Computed values

OFR2 run on Sc6As2PSb3 (C2/m) finished: calculated band gap = 0.0 eV
BEEF-vdW run on Zr3SnH (Pm-3m, no. 221) (remark: doubtful: the cell is unstable against strain in DFT) finished: elastic constant C11 = 103.3 GPa, elastic constant C12 = 114.1 GPa, elastic constant C44 = 70.97 GPa
MACE-MPA-0 (machine-learned potential) run on Ti4MoCu3 (P4/mmm, no. 123) finished: volume = 15 Å³ per atom
PBEsol run on AlAgCu2 (P4mm) finished: density = 8.075 g/cm³, mean distance to the nearest neighbour = 2.537 Å, lattice constant a = 2.982 Å, lattice constant c = 6.059 Å, mean distance from the Al site to its 12 nearest neighbours = 2.717 Å
PBEsol+D3 run on Sn3PbSi2 (Imm2, no. 44), +2.4% isotropic strain within the (100) plane finished: density of states within about 0.2 eV of the Fermi level = 0.142 states/eV per atom
rVV10 run on CuSeO3 (P-1, no. 2), in the unit cell of AgSeO3 finished: net magnetic moment = 0.2 μB per atom [expt.: unstrained CuSeO3 (Pnma): saturation moment per atom = 0.16 μB (powder, SQUID magnetometry in 1 T)]
rev-vdW-DF2 run on PbCd4SeTe4 (I4/mmm) finished: formation energy = -0.4 eV per atom
HSE06 run on Li2Ga2S3Se (C2) finished: calculated band gap = 3.9 eV
r²SCAN run on LaAuCuGa (R3m, no. 160), in the unit cell of LaNiCuGa finished: resistivity at 300 K = 49 μΩ cm
HSE06 run on HfTi2Pt9 (P-3m1, no. 164) finished: volume = 15 Å³ per atom
r²SCAN run on NaCl-type LaN finished: calculated band gap = 0.2 eV
HSE06+D3(BJ) run on La2SeO5 (Aem2, no. 39) finished: mean electron effective mass = 2.13 electron masses
PBEsol run on Ga2NP (R3m, no. 160), uniaxial [1-100] strain of +2%, laterally clamped (remark: doubtful) finished: electron-phonon coupling constant λ = 0.149, electrons' mean free path at 300 K = 25.26 nm
r²SCAN run on La2RuCu3 (R-3m, no. 166) finished: resistivity from phonons at 300 K (in the basal plane) = 96.54 μΩ cm, resistivity from phonons at 300 K (along c) = 124.7 μΩ cm, electron-phonon coupling constant λ = 1.769, electrons' mean free path at 300 K = 1.969 nm
HSE06 run on SrCaAgBi (F-43m, no. 216) finished: calculated band gap = 0.2 eV
PBEsol run on AgCuGa2Te3S (Cm), +1.5% biaxial strain in the (001) plane (remark: without LO-TO splitting) finished: highest zone-center phonon frequency = 302 cm⁻¹